DFT results

1. trigonal Mo1 S1 Se1 (space group No. 156): PBE+D3(BJ) lattice constant a 3.210 Å, lattice constant c 24.77 Å, density 6.219 g/cm³, mean distance to the nearest neighbour 2.444 Å, mean spacing of the layers 6.192 Å; vs lab value: Mo1 S1 Se1 (P3m1): a = 3.25 Å (film, 1 layer, 13 K, STM height profile)
2. thortveitite-type Mg$_2$As$_2$O$_7$: r2SCAN meta-GGA lattice constant a 6.530 Å, lattice constant b 8.537 Å, lattice constant c 4.783 Å; vs lab value: a = 6.567, b = 8.524, c = 4.739 Å (X-ray diffraction, on the paper's own axes)
3. monoclinic ordered Hf$_{0.5}$Zr$_{0.5}$O$_2$ (space group No. 4): DFT (PBE) lattice constant a 5.165 Å, lattice constant b 5.218 Å, lattice constant c 5.351 Å
4. AgBiS2 (space group R-3m): DFT (PBE) lattice constant a 4.047 Å, lattice constant c 19.08 Å, density 7.011 g/cm³, mean distance to the nearest neighbour 2.811 Å, shortest distance between two atoms 2.795 Å; vs lab value: a = 4.07, c = 19.06 Å (β, matildite); AgBiS2 (matildite, P-3m1): density = 6.9 g/cm³ (specific gravity of mineral)
5. orthorhombic Co1 Nb1 Ru5 Ta1 (space group No. 71), zirconium-for-niobium substitution ($\mathrm{Zr_{Nb}}$), 1 of 4 replaced: DFT (PBE) lattice constant a 5.477 Å, lattice constant b 5.476 Å, lattice constant c 7.720 Å, mean distance from the doped site to its 12 nearest neighbours 2.780 Å, change in volume per atom 0.658 %
6. tetragonal C1 N2 Zr3 (space group No. 139): DFT (PBE) lattice constant a 3.265 Å, lattice constant c 13.92 Å
7. orthorhombic Hg1 Pb3 Se1 Te3 (space group No. 38): DFT (PBEsol) lattice constant a 4.530 Å, lattice constant b 12.12 Å, lattice constant c 9.266 Å, density 8.382 g/cm³, mean distance to the nearest neighbour 2.900 Å, mean distance from Hg to its 4 nearest neighbours 2.894 Å
8. cubic ordered Al$_{0.25}$Ga$_{0.75}$As (space group No. 221), cadmium-for-aluminum substitution ($\mathrm{Cd_{Al}}$), 1 of 4 replaced: DFT (PBEsol) lattice constant a 5.312 Å, mean distance from the doped site to its 6 nearest neighbours 2.768 Å, change in volume per atom 1.211 %
9. tetragonal In1 P1 Pt5 (space group No. 123), silver-for-indium substitution ($\mathrm{Ag_{In}}$), 1 of 4 replaced: DFT (PBEsol) lattice constant a 3.927 Å, lattice constant c 7.018 Å, mean distance from the doped site to its 12 nearest neighbours 2.833 Å, change in volume per atom -0.493 %
10. Ti$_3$C$_2$Si MAX phase: DFT (PBEsol) lattice constant a 3.042 Å, lattice constant c 17.58 Å; vs lab value: a = 3.07, c = 17.67 Å
11. rhombohedral ordered In$_{0.5}$Ga$_{0.5}$AlO$_3$ (space group No. 146): DFT (PBE) lattice constant a 5.069 Å, lattice constant c 13.49 Å, density 5.549 g/cm³, mean distance to the nearest neighbour 1.926 Å, mean distance from Al to its 6 nearest neighbours 1.955 Å
12. cubic In1 Li3 (space group No. 225), cadmium-for-lithium substitution ($\mathrm{Cd_{Li}}$) (next to 8 Li), 1 of 24 replaced: DFT (PBEsol) lattice constant a 6.578 Å, mean distance from the doped site to its 8 nearest neighbours 2.833 Å, change in volume per atom -0.459 %